DFT results

| formula | symmetry | method | result | observed |
|---|---|---|---|---|
| Ni4Al3 | R-3 | r2SCAN | magnetic moment per atom 0.0 μB/atom | - |
| Bi2 Mo1 O6 | Cmce, #64 | HSE06 | computed minimum direct energy gap 1.19 eV | - |
| F7 Mn1 Ti1 | C2/c, #15 | r²SCAN+U | mass density 3.01 g/cc | - |
| B6 Li3 Ni7 Zn2 | C222, #21 | r2SCAN | mass density 5.89 g/cc; atomisation energy per atom 4.61 eV atom⁻¹; D(E_F) 0.263 per eV per atom | - |
| Mn1 Ni1 S2 | R3m, #160 | r²SCAN+rVV10 | mass density 4.04 g/cc; atomisation energy per atom 4.34 eV atom⁻¹; D(E_F) 0.427 per eV per atom | - |
| tantalum dinitride | I4/mcm, #140 | r2SCAN | E_f -0.5 eV atom⁻¹ | - |
| Co1 K1 S2 | C2/c, #15 | r2SCAN | E_f -0.8 eV atom⁻¹ | - |
| UVN2 | Pnma | r2SCAN | mass density 11.42 g/cc; energy above the lowest-energy combination of other phases -30 meV per atom; atomisation energy per atom 6.41 eV atom⁻¹; D(E_F) 0.64 per eV per atom | - |
| palladium(II) chloride | C2/m, #12 | r²SCAN+rVV10 | frequency of the most intense infrared-active mode 326 cm⁻¹; band strength A of the most intense infrared absorption 191 km/mol per formula unit; ΣI_IR/V (all modes) 3.29 km/mol per Å³; relative contribution of the strongest band to the total infrared intensity 85 %; highest Γ-point phonon frequency without LO–TO splitting 326 cm⁻¹ | - |
| B1 Ni3 Si2 Ti3 | P-62m, #189 | PBE | E_f -0.7 eV atom⁻¹ | - |
| CdS2O7 | C2 | r2SCAN | mass density 3.42 g/cc; energy above the lowest-energy combination of other phases 16 meV per atom; atomisation energy per atom 4.09 eV atom⁻¹ | - |
| BaRuAsF | P4/nmm | r2SCAN | E_f -2.1 eV atom⁻¹ | - |
| Ca1 O6 W1 Yb2 | P21/c, #14 | PBE | mass density 8.45 g/cc; energy above the lowest-energy combination of other phases 31 meV per atom; atomisation energy per atom 6.03 eV atom⁻¹ | - |
| Cl1 Lu1 O4 W1 | C2/m, #12 | PBE | computed band gap E_g 3.4 eV | - |
| C2 Cs2 O8 Pb2 | C2/m, #12 | r2SCAN | V/N 19 Å^3/atom | - |
| Co2 Fe1 Mn1 | Fm-3m, #225 | r2SCAN | modulus of rigidity (G) 125 GPa; Young's modulus E 310 GPa | - |
| Cr1 Cs2 Mn1 S4 | C2, #5 | r²SCAN+rVV10 | V/N 30 Å^3/atom | - |
| Mo1 O6 Sb2 | Fmm2, #42 | r²SCAN+D4 | computed band gap E_g 2.4 eV | - |
| Be2 F5 Rb1 | P321, #150 | HSE06 | computed minimum direct energy gap 9.40 eV | - |
| B2 Ba1 C1 Rh2 | I4/mmm, #139 | r2SCAN | magnetic moment per atom 0.0 μB/atom | - |
| cesium perchlorate | Cmcm, #63 | r2SCAN | mass density 3.31 g/cc; energy above the lowest-energy combination of other phases 18 meV per atom; atomisation energy per atom 2.97 eV atom⁻¹ | CsClO4 (Pnma): density 3.327 g/cm³ (298 K) |
| Ca1 Cd1 O2 | I41/amd, #141 | r²SCANh | computed band gap E_g 2.5 eV | Cd0.5Ca0.5O (alloy, Fm-3m): optical gap 2.83 eV |
| fluorite-type manganese(II) fluoride | - | PBE | E_f -2.3 eV atom⁻¹ | MnF2 (P42/mnm): formation enthalpy -190 kcal/mol (298 K) |
| I1 Rh1 Te1 | R3m, #160 | r²SCAN+rVV10 | E_f -0.4 eV atom⁻¹ | - |